Computed values

C₂NbTa in P6̄, +0.8% biaxial strain in the (0001) plane
functional: PET-OMat-S (machine-learned potential)
strain-induced change in total energy: 2.534 meV/atom
mean in-plane stress σ∥ (positive = tensile): 4.059 GPa

cuprostibite (dicopper antimonide), -1.5% biaxial strain in the (001) plane
functional: PET-OMAD-S (machine-learned potential)
volume per atom: 15.5 Å³ per atom
lab value: unstrained Cu2Sb (P4/nmm): volume = 16.28 Å³/atom (diffraction)

scandium oxide in R3̄c
functional: r²SCAN+rVV10
volume per atom: 11.6 Å³ per atom
lab value: Sc2O3 (Ia-3): volume = 11.96 Å³/atom (diffraction)

Hg₃Te₄Zn in P4̄m2, +2.4% biaxial strain in the (001) plane
functional: PET-OMAD-S (machine-learned potential)
volume per atom: 33.3 Å³ per atom

Fe₂O₆SrZr in P4/mmm, at 6 GPa
functional: LDA
electronic density of states near the Fermi level (within about 0.2 eV): 0.559 states/eV per atom
DOS spin polarization near EF: -60.14 %
largest single-site spin moment (m_max): 1.308 Bohr magnetons

Pb2TiSnO6 in Fm-3m, +1% uniaxial strain along [110]
functional: GGA-PBE
density: 8.443 g/cc
nearest-neighbor distance averaged over all atoms: 2.147 Å
smallest first-neighbour distance of lead: 2.782 Å
maximum first-shell bond length around lead: 2.947 Å
mean transverse strain ε_trans: -0.293 %

InAlO3 in Cc
functional: GGA-PBE
volume per atom: 15.5 Å³ per atom

manganese antimonide in P6₃/mmc, started as P63/mmc
functional: SevenNet-l3i5 (machine-learned potential)
volume per atom: 20.4 Å³ per atom
lab value: volume = 21.26 Å³/atom (diffraction)

B1 sodium hydride
functional: GGA-PBEsol
static k value: 9.6

IrO₈Ru₂Ti in P2/m, -0.8% uniaxial strain along [100]
functional: vdW-DF2
volume per atom: 11.4 Å³ per atom

IrMn₆Ni in P4/mmm
functional: MACE-MPA-0 (machine-learned potential)
C44: 156.1 GPa
VRH Poisson's ratio: 0.161
longitudinal wave velocity of the polycrystalline aggregate: 5.201 km/s
transverse acoustic velocity vT in polycrystalline form: 3.305 km/s
Debye temperature derived from elastic moduli: 473.9 K

Ge₂S₅SbV in P3m1
functional: rev-vdW-DF2
volume per atom: 20.3 Å³ per atom

NaPSr in P6̄2m, +1% biaxial strain in the (0001) plane
functional: GGA-PBE
remark: without LO-TO splitting
highest-frequency Γ mode without LO–TO splitting: 233 1/cm

HfS₄Zr in P1
functional: LDA
remark: doubtful: it includes the strain energy of another functional's geometry
ΔE relative to the C2/m ordered structure (33% unlike pairs): 0.148 meV/atom

Hf₂MgO₆Zn in R3, +1% biaxial strain in the (11-20) plane
functional: r²SCAN
volume per atom: 11.5 Å³ per atom

NbSe₆Sr₂Ti in P3̄m1
functional: GGA-PBEsol
formation energy from the elements: -1.31 eV atom⁻¹

ZrSiC2 in P3m1
functional: GGA-PBEsol
remark: doubtful
average electronic part of the relative permittivity: 17.68
isotropically averaged refractive index n(λ → ∞): 4.205

Li₂OSeZn in P4/mmm, +2.4% uniaxial strain along [100], other dimensions held
functional: MACE-MPA-0 (machine-learned potential)
strain-induced change in total energy: 2.509 meV/atom
axial stress under uniaxial loading (tensile positive): 2.467 GPa

potassium fluoride in Fm3̄m
functional: GGA-PBE
me*: 0.55 mₑ

AgH₃Hg in Pm3̄m
functional: PET-MAD-S 1.6 (machine-learned potential)
remark: without LO-TO splitting
highest-frequency Γ mode without LO–TO splitting: 1226 1/cm

simple cubic tin
functional: GGA-PBEsol
volume per atom: 27.8 Å³ per atom
lab value: Sn (I41/amd): volume = 27.05 Å³/atom (diffraction)

AlCuTi₂ in P4/mmm, +1% biaxial strain in the (001) plane
functional: PET-OMAD-S (machine-learned potential)
strain-induced change in total energy: 0.698 meV/atom
mean in-plane stress σ∥ (positive = tensile): 0.789 GPa

CuNiO₄V in Cmcm
functional: PBE+U
largest single-site spin moment (m_max): 1.790 Bohr magnetons

Co₃NiSi₄ in R3, -2% biaxial strain in the (11-20) plane
functional: LDA
volume per atom: 10.2 Å³ per atom

C₄Nb₂TaV in R3m, +0.5% uniaxial strain along [0001]
functional: optB88-vdW
electronic density of states near the Fermi level (within about 0.2 eV): 0.407 states/eV per atom

epsilon-LiO₅V₂
functional: GGA-PBEsol
total magnetic moment per atom: 0.12 μ_B/atom

1T-tin diselenide, +2.25% uniaxial strain along [11-20]
functional: r²SCAN+rVV10
strain-induced change in total energy: 3.795 meV/atom
axial stress under uniaxial loading (tensile positive): 2.051 GPa

Al₂NP in R3m, -0.5% uniaxial strain along [11-20]
functional: PBE+D3(BJ)
lowest q = 0 optical phonon frequency ν_opt (minus sign if imaginary): 149.2 1/cm

Al₂Cu₂Se₃Te in C2, +1.6% uniaxial strain along [100]
functional: HSE
calculated energy gap: 1.93 eV

α-GeSe in Pnma
functional: r²SCAN+rVV10
density: 5.295 g/cc
nearest-neighbor distance averaged over all atoms: 2.556 Å
cell parameter a: 11.00 Å
lattice parameter b: 3.801 Å
c-axis lattice parameter: 4.550 Å
Se-site bond length averaged over the 3 nearest neighbours: 2.559 Å
lab value: density = 5.6 g/cm³ (orthorhombic, 298 K), a = 10.828, b = 3.834, c = 4.382 Å (orthorhombic Pnma, 300 K, Pnma setting, powder XRD, on the paper's own axes)

Mg2Zn4S5Se in P3m1
functional: PET-OMat-S (machine-learned potential)
volume per atom: 21.7 Å³ per atom

MgNa₂Se₂ in Ibam
functional: PBEsol+D3(BJ)
me*: 0.21 mₑ